formula  space group  system  method  remark  result  observed
MoWTi2C4  #160  -  PET-OMat-S (machine-learned potential)  -  lowest optical phonon at the zone centre (negative if imaginary) 49.43 cm⁻¹  -
RhLa2  #166  -  DFT-PBEsol  doubtful: it relaxed to a cell whose proportions differ from the given one's by over 8%  lowest optical phonon at the zone centre (negative if imaginary) 73.99 cm⁻¹  -
Ir3Hf2Mg  #123  -  DFT (r2SCAN)  -  volume 16.7 Å³ per atom  -
AuMgCa2  #123  neutral calcium-site vacancy, 32-atom supercell  N12  -  density of states within about 0.4 eV of the Fermi level 0.722 states/eV per atom  -
GaIn6P4As3  #8  neutral hydrogen in an interstitial position, 28-atom supercell  hybrid DFT (HSE06)  -  theoretical widest gap near the Fermi level 0.739 eV; theoretical gap between filled and empty levels 0.000 eV  -
beta′-Mg9Si5  -  substitutional manganese on the silicon site (site 3 of 3), 1-in-10 replacement  HISS  -  density of states within about 0.4 eV of the Fermi level 0.123 states/eV per atom; spin polarisation near the Fermi level -19.88 %; net spin moment of the cell 4.958 μB; largest spin moment on one atom 4.798 μB  -
ZrHf3C2N2  #160  substitutional silicon on the carbon site (next to 3 Hf and 3 Zr), 1-in-8 replacement  GAM  -  density of states within about 0.4 eV of the Fermi level 0.248 states/eV per atom  -
NiNbTa(100) slab  #70  7.5 Å thick film  r2SCAN+SOC  -  density of states within about 0.2 eV of the Fermi level 1.061 states/eV per atom  -
SnPbK2As2  #156  neutral antisite arsenic on the tin sublattice, 24-atom supercell  r2SCAN+rVV10  doubtful: the moment doesn't fit the electron count, so bands are partly filled on this k-mesh  net spin moment of the cell 0.556 μB; largest spin moment on one atom 0.110 μB  -
Rb2CaZn2S4  C2/m  -  GW (G₀W₀@HSE06)  -  theoretical widest gap near the Fermi level 4.248 eV; theoretical gap between filled and empty levels 4.248 eV  -
TiCuAl4  I4/mmm  -  v2-sregTM  -  density of states within about 0.4 eV of the Fermi level 0.791 states/eV per atom  -
CaGe2O5  #55  substitutional bismuth on the calcium site, 1-in-4 replacement  DFT-PBEsol  -  theoretical widest gap near the Fermi level 2.192 eV; theoretical gap between filled and empty levels 0.000 eV  -
Ti2WNb2C5  R3m  neutral Ti vacancy (site 2 of 2), 40-atom cell, from the pure elements  MACE-MPA-0 (machine-learned potential)  -  defect formation energy 5.89 eV  -
Co5PtAl8  P2/m  -  DFT (r2SCAN)  -  density 6.411 g/cm³; mean distance to the nearest neighbour 2.403 Å; lattice constant a 6.865 Å; lattice constant b 4.040 Å; lattice constant c 7.007 Å; β of the conventional cell 109.9 °  -
Cu5Ni2Co3  #156  -  OFR2  -  energy of formation 0.04 eV per atom  -
ZnMgCa2N  #123  -  HSE12s  -  bulk modulus 56 GPa  -
MnCaAsH  #129  -  SevenNet-l3i5 (machine-learned potential)  -  elastic constant C44 14.66 GPa; Poisson's ratio (Hill average) 0.284; longitudinal speed of sound in a polycrystal 3.783 km/s; transverse speed of sound in a polycrystal 2.078 km/s; elastic Debye temperature 268.5 K  -
VB3  #12  substitutional aluminum on the boron site (4-fold site), 1-in-18 replacement  r2SCAN+D3(BJ)-ATM  -  density of states within about 0.4 eV of the Fermi level 0.203 states/eV per atom  -
C15 V2Ta  -  substitutional niobium on the vanadium site, 1-in-16 replacement  DFT-PBEsol  -  substitution energy 0.36 eV  -
Hf3TiTe8  -  sheet  HSE12  -  electron affinity 4.67 eV  -
Ni2TbSi2  #139  -  DFT-PBEsol  -  volume 14.5 Å³ per atom  volume = 14.95 Å³/atom (diffraction)
MoV2Nb8(001) slab  #12  10.6 Å thick film  hybrid DFT (HSE06)  -  density of states within about 0.2 eV of the Fermi level 0.949 states/eV per atom  -
Y5Sc4In4  P-1  -  DFT (r2SCAN)  -  lattice constant a 4.750 Å; lattice constant b 8.987 Å; lattice constant c 8.987 Å  -
PdNa2Se2  #36  -  DFT-PBEsol  -  volume 22.2 Å³ per atom  -
GaAl3Y4O12  #2  -  hybrid DFT (HSE06)  -  energy of formation -3.37 eV per atom  -
PdTl2  I4/mcm  Cd substituting for Pd, 1 in 8  DFT (LDA)  doubtful: it includes the strain energy of another functional's geometry  substitution energy 0.83 eV  -
SnSi11  #21  neutral antisite tin on the silicon sublattice (site 5 of 5), in the tin-rich limit, using a cell of 24 atoms  DFT-PBEsol  -  defect formation energy 0.70 eV  -
Zn4HgMgTe6  #8  substitutional aluminum on the zinc site (site 1 of 4), x_Al = 25%  hybrid DFT (HSE06)  -  theoretical widest gap near the Fermi level 1.409 eV; theoretical gap between filled and empty levels 0.000 eV  -
PdSr2Ge2(010) slab  #12  8.8 Å thick film  hybrid DFT (HSE06)  -  density of states within about 0.2 eV of the Fermi level 0.353 states/eV per atom  -
Mn2As2O7  C2/m  -  r2SCAN+rVV10  not the ground state  volume 12.5 Å³ per atom  volume = 12.57 Å³/atom (295 K, diffraction)
K3NO3  #108  substitutional sulfur on the oxygen site (6-fold site), 1-in-12 replacement  r2SCAN+D4  -  substitution energy 0.51 eV  -
ZrPdGe  Pnma  -  DFT (r2SCAN)  -  energy of formation -0.96 eV per atom  -